Simulation summary

Calculations on CsCl-type ZrRu (under 8 GPa pressure) with PBEsol yield a lattice parameter along the a axis of 3.192 Å, a density of 9.820 g/cm3, an average nearest-neighbour interatomic distance of 2.764 Å, a minimum first-shell coordination distance d_min of Zr of 2.764 Å, a distance from zirconium to the furthest atom in its first coordination sphere of 2.764 Å and a volume strain ε_V of -3.665 %. Experiment gives ZrRu (Pm-3m) at ambient pressure a = 3.253 Å (diffraction).
Calculations on antifluorite Li2O with PBEsol yield a lattice parameter along the a axis of 4.586 Å, a density of 2.058 g/cm3, an average nearest-neighbour interatomic distance of 1.986 Å and an average bond length from Li to its 4 closest atoms of 1.986 Å. Experimentally, it has a = 4.619 Å (antifluorite) and a density of 2013 kg/m³ (298 K).
Calculations on alpha-GeTe ((0001) biaxial strain, ε = -3%) with PBEsol yield a lattice parameter along the a axis of 4.035 Å, a unit cell dimension c of 10.78 Å, a density of 6.565 g/cm3, an average nearest-neighbour interatomic distance of 2.790 Å, a minimum first-shell coordination distance d_min of Ge of 2.790 Å and a distance from germanium to the furthest atom in its first coordination sphere of 3.108 Å. Experiment gives unstrained GeTe (R3m) a = 4.163 Å (powder X-ray diffraction). Experiment gives unstrained GeTe (rhombohedral, low-temperature, R3m) a density of 6.29 g/cm³ (x-ray density).
Calculations on rutile GeO2 (P4_2/mnm, tetragonal) with PBEsol yield a lattice parameter along the a axis of 4.426 Å, a unit cell dimension c of 2.887 Å, a density of 6.144 g/cm3, an average nearest-neighbour interatomic distance of 1.885 Å, a minimum first-shell coordination distance d_min of O of 1.885 Å and a distance from oxygen to the furthest atom in its first coordination sphere of 1.917 Å. In the lab, it shows a = 4.394, c = 2.852 Å (rutile) and a density of 6.277 g/cm³ (rutile).
Calculations on matlockite-type BaFI (P4/nmm) with PBEsol yield a lattice parameter along the a axis of 4.613 Å, a unit cell dimension c of 7.897 Å, a density of 5.598 g/cm3 and an average nearest-neighbour interatomic distance of 2.969 Å. In experiments on it, a = 4.66 Å (PbFCl type). In experiments on BaFI (P4/nmm), the density is 5.45 g/cm³ (Eu-doped).
With PBEsol, we obtain for phase III KNO3 (under 8 GPa pressure) a lattice parameter along the a axis of 5.251 Å, a unit cell dimension c of 7.260 Å, a density of 2.905 g/cm3, an average nearest-neighbour interatomic distance of 1.529 Å, a minimum first-shell coordination distance d_min of O of 1.255 Å and a distance from oxygen to the furthest atom in its first coordination sphere of 1.255 Å. In the lab, KNO3 (R3m) at ambient pressure shows a = 5.487, c = 9.156 Å (diffraction). In the lab, KNO3 (α, orthorhombic, G0_2, Pnma) at ambient pressure shows a density of 2.109 g/cm³.
Calculations on B1 CaS with PBEsol yield a lattice parameter along the a axis of 5.639 Å, a density of 2.672 g/cm3, an average nearest-neighbour interatomic distance of 2.820 Å and an average bond length from Ca to its 6 closest atoms of 2.820 Å. Experimentally, it has a = 5.68 Å (cF8) and a density of 2.59 g/cm³ (oldhamite, calculated from X-ray cell).
With PBEsol, we obtain for AlBP2 (P-4m2, tetragonal) (under 10 GPa pressure) a lattice parameter along the a axis of 3.375 Å, a unit cell dimension c of 5.127 Å, a density of 2.836 g/cm3, an average nearest-neighbour interatomic distance of 2.058 Å, a minimum first-shell coordination distance d_min of B of 1.988 Å and a distance from boron to the furthest atom in its first coordination sphere of 1.988 Å.
With PBEsol, we obtain for Ni2Ga3 (P-3m1, trigonal) a lattice parameter along the a axis of 4.009 Å, a unit cell dimension c of 4.849 Å, a density of 8.036 g/cm3 and an average nearest-neighbour interatomic distance of 2.415 Å. Experimentally, it has a = 4.054, c = 4.882 Å (β', trigonal or hexagonal).
Calculations on HfZr2CN2 (I4mm) with PBEsol yield a lattice parameter along the a axis of 3.227 Å, a unit cell dimension c of 13.79 Å, a density of 9.276 g/cm3 and an average nearest-neighbour interatomic distance of 2.267 Å.
Calculations on NaCl-type BaTe with PBEsol yield a lattice parameter along the a axis of 6.943 Å, a density of 5.258 g/cm3, an average nearest-neighbour interatomic distance of 3.472 Å and an average bond length from Te to its 6 closest atoms of 3.472 Å. Experiment gives it a = 6.99 Å (rock-salt, 298 K) and a density of 5.13 g/cm³ (298 K).
Calculations on B1 MgSe (under 3 GPa pressure) with PBEsol yield a lattice parameter along the a axis of 5.373 Å, a density of 4.421 g/cm3, an average nearest-neighbour interatomic distance of 2.687 Å, a minimum first-shell coordination distance d_min of Mg of 2.687 Å, a distance from magnesium to the furthest atom in its first coordination sphere of 2.687 Å and a volume strain ε_V of -4.129 %. Measurements on MgSe (rock salt, Fm-3m) at ambient pressure find a = 5.46 Å (300 K, X-ray diffraction) and a density of 4.21 g/cm³.
With PBEsol, we obtain for rutile-type RuO2 (uniaxial strain ε = -0.5% along [001]) a lattice parameter along the a axis of 4.475 Å, a unit cell dimension c of 3.076 Å, a density of 7.175 g/cm3, an average nearest-neighbour interatomic distance of 1.934 Å, a minimum first-shell coordination distance d_min of O of 1.934 Å and a distance from oxygen to the furthest atom in its first coordination sphere of 1.970 Å. In experiments on unstrained RuO2 (P42/mnm), the density is 7 g/cm³. In experiments on unstrained RuO2 (tetragonal, P42/mnm), a = 4.491, c = 3.106 Å (298 K).
Calculations on rock-salt NaF (Fm-3m) with PBEsol yield a lattice parameter along the a axis of 4.632 Å, a density of 2.805 g/cm3, an average nearest-neighbour interatomic distance of 2.316 Å, a minimum first-shell coordination distance d_min of F of 2.316 Å and a distance from fluorine to the furthest atom in its first coordination sphere of 2.316 Å. Measurements on NaF (Fm-3m) find a = 4.634 Å (villiaumite, rock salt, 298 K, X-ray diffraction) and a density of 2.78 g/cm³ (villiaumite).
Calculations on ZrTiC (R3m, rhombohedral) with r²SCAN yield a lattice parameter along the a axis of 3.217 Å, a unit cell dimension c of 15.23 Å, a density of 5.514 g/cm3 and an average nearest-neighbour interatomic distance of 2.182 Å.
Calculations on ordered Sc0.5Ga0.5N (P3m1, trigonal) (under 15 GPa pressure) with PBEsol yield a lattice parameter along the a axis of 3.323 Å, a unit cell dimension c of 4.898 Å, a density of 5.060 g/cm3, an average nearest-neighbour interatomic distance of 1.940 Å, a minimum first-shell coordination distance d_min of Ga of 1.910 Å and a distance from gallium to the furthest atom in its first coordination sphere of 1.961 Å.
With PBEsol, we obtain for Sc2InN3 (P-3m1, trigonal) a lattice parameter along the a axis of 3.222 Å, a unit cell dimension c of 7.779 Å, a density of 5.860 g/cm3 and an average nearest-neighbour interatomic distance of 2.250 Å.
Calculations on GaAl2P3 (P3m1) with PBEsol yield a lattice parameter along the a axis of 3.861 Å, a unit cell dimension c of 9.457 Å, a density of 2.945 g/cm3 and an average nearest-neighbour interatomic distance of 2.363 Å.
With r²SCAN, we obtain for O3-NaCoO2 (R-3m, rhombohedral) ((0001) biaxial strain, ε = +1%) a lattice parameter along the a axis of 2.913 Å, a unit cell dimension c of 15.35 Å, a density of 5.031 g/cm3, an average nearest-neighbour interatomic distance of 2.036 Å, a minimum first-shell coordination distance d_min of O of 1.945 Å and a distance from oxygen to the furthest atom in its first coordination sphere of 1.945 Å. When unstrained NaCoO2 (O3-type layered, R-3m) is measured, a = 2.886, c = 15.587 Å (300 K, hexagonal setting, synchrotron powder XRD).
With PBEsol, we obtain for Mg3Sb2 (C2/m, monoclinic) a lattice parameter along the a axis of 7.878 Å, a b lattice parameter of 4.562 Å, a unit cell dimension c of 7.185 Å, a density of 4.070 g/cm3, an average nearest-neighbour interatomic distance of 2.875 Å and an average bond length from Sb to its 7 closest atoms of 2.951 Å. In the lab, Mg3Sb2 (P-3m1) shows a density of 4.088 g/cm³ (298 K).
With PBEsol, we obtain for rock-salt ScS a lattice parameter along the a axis of 5.146 Å, a density of 3.753 g/cm3, an average nearest-neighbour interatomic distance of 2.573 Å, a minimum first-shell coordination distance d_min of S of 2.573 Å and a distance from sulfur to the furthest atom in its first coordination sphere of 2.573 Å. When it is measured, a = 5.19 Å (NaCl type, 298 K) and the density is 3.59 g/cm³ (pycnometry).
With PBEsol, we obtain for BaMg2Sb2 (P-3m1, trigonal) ((0001) biaxial strain, ε = -0.8%) a lattice parameter along the a axis of 4.724 Å, a unit cell dimension c of 8.102 Å, a density of 4.555 g/cm3, an average nearest-neighbour interatomic distance of 2.992 Å, a minimum first-shell coordination distance d_min of Sb of 2.873 Å and a distance from antimony to the furthest atom in its first coordination sphere of 2.904 Å. Measurements on unstrained BaMg2Sb2 (Al2CaSi2 type, P-3m1) find a = 4.77, c = 8.1 Å (X-ray diffraction) and a density of 4.47 g/cm³ (X-ray density).
With r²SCAN, we obtain for NaN3 (R-3m, rhombohedral) a lattice parameter along the a axis of 3.588 Å, a unit cell dimension c of 15.27 Å, a density of 1.903 g/cm3 and an average nearest-neighbour interatomic distance of 1.505 Å. In experiments on NaN3 (R-3m), a = 3.646, c = 15.223 Å (β, single crystal, X-ray diffraction) and the density is 1.846 g/cm³ (F5_1, trigonal).
Calculations on rock-salt CdO (under 4 GPa pressure) with PBEsol yield a lattice parameter along the a axis of 4.667 Å, a density of 8.391 g/cm3, an average nearest-neighbour interatomic distance of 2.333 Å, a minimum first-shell coordination distance d_min of Cd of 2.333 Å, a distance from cadmium to the furthest atom in its first coordination sphere of 2.333 Å and a volume strain ε_V of -2.537 %. Measurements on CdO (Fm-3m) at ambient pressure find a = 4.7 Å and a density of 8.15 g/cm³ (293 K, crystalline).
With PBEsol, we obtain for c-BN (under 16 GPa pressure) a lattice parameter along the a axis of 3.561 Å, a density of 3.649 g/cm3, an average nearest-neighbour interatomic distance of 1.542 Å, a minimum first-shell coordination distance d_min of B of 1.542 Å, a distance from boron to the furthest atom in its first coordination sphere of 1.542 Å and a volume strain ε_V of -3.797 %. Experiment gives BN (cubic (c-BN), F-43m) at ambient pressure a density of 3.49 g/cm³. Experiment gives BN (zinc blende, F-43m) a = 3.615 Å (high-pressure form).
With PBEsol, we obtain for zinc-blende InP (F-43m, cubic) (under 2 GPa pressure) a lattice parameter along the a axis of 5.820 Å, a density of 4.913 g/cm3, an average nearest-neighbour interatomic distance of 2.520 Å, a minimum first-shell coordination distance d_min of P of 2.520 Å, a distance from phosphorus to the furthest atom in its first coordination sphere of 2.520 Å and a volume strain ε_V of -2.737 %. Measurements on InP (cubic, F-43m) at ambient pressure find a density of 4.79 g/cm³. Measurements on InP (zincblende, F-43m) at ambient pressure find a = 5.869 Å (table headed low temperature).
With r²SCAN, we obtain for HfSiC2 (R3m, rhombohedral) (uniaxial strain ε = -2% along [0001]) a lattice parameter along the a axis of 3.317 Å, a unit cell dimension c of 16.34 Å, a density of 7.379 g/cm3, an average nearest-neighbour interatomic distance of 1.953 Å, a minimum first-shell coordination distance d_min of Hf of 2.090 Å and a distance from hafnium to the furthest atom in its first coordination sphere of 2.181 Å.
With PBEsol, we obtain for cubic ZnTe (under 3 GPa pressure) a lattice parameter along the a axis of 5.965 Å, a density of 6.038 g/cm3, an average nearest-neighbour interatomic distance of 2.583 Å, a minimum first-shell coordination distance d_min of Te of 2.583 Å, a distance from tellurium to the furthest atom in its first coordination sphere of 2.583 Å and a volume strain ε_V of -4.822 %. Measurements on ZnTe (F-43m) at ambient pressure find a = 6.088 Å. Measurements on ZnTe (zincblende, F-43m) at ambient pressure find a density of 5.64 g/cm³.
With PBEsol, we obtain for fluorite-type LaH2 (under 5 GPa pressure) a lattice parameter along the a axis of 5.473 Å, a density of 5.711 g/cm3, an average nearest-neighbour interatomic distance of 2.370 Å, a minimum first-shell coordination distance d_min of H of 2.370 Å, a distance from hydrogen to the furthest atom in its first coordination sphere of 2.370 Å and a volume strain ε_V of -6.428 %. In experiments on LaH2 (fcc, Fm-3m) at ambient pressure, the density is 5.14 g/cm³. In experiments on LaH2 (β (fluorite), Fm-3m) at ambient pressure, a = 5.67 Å (300 K).
With PBEsol, we obtain for ordered Hg0.5Zn0.5Se (R3m, rhombohedral) a lattice parameter along the a axis of 4.154 Å, a unit cell dimension c of 20.53 Å, a density of 6.883 g/cm3 and an average nearest-neighbour interatomic distance of 2.499 Å.
Calculations on TiWC (P3m1, trigonal) with r²SCAN yield a lattice parameter along the a axis of 2.997 Å, a unit cell dimension c of 4.817 Å, a density of 10.80 g/cm3 and an average nearest-neighbour interatomic distance of 2.116 Å.
Calculations on delafossite CuAlO2 (R-3m, rhombohedral) ((0001) biaxial strain, ε = -0.5%) with PBEsol yield a lattice parameter along the a axis of 2.836 Å, a unit cell dimension c of 16.95 Å, a density of 5.168 g/cm3, an average nearest-neighbour interatomic distance of 1.867 Å, a minimum first-shell coordination distance d_min of Cu of 1.855 Å and a distance from copper to the furthest atom in its first coordination sphere of 1.855 Å. When unstrained CuAlO2 (CsCl2I type, R-3m) is measured, a = 2.87, c = 16.98 Å. When unstrained CuAlO2 (rhombohedral, R-3m) is measured, the density is 5.104 g/cm³ (X-ray).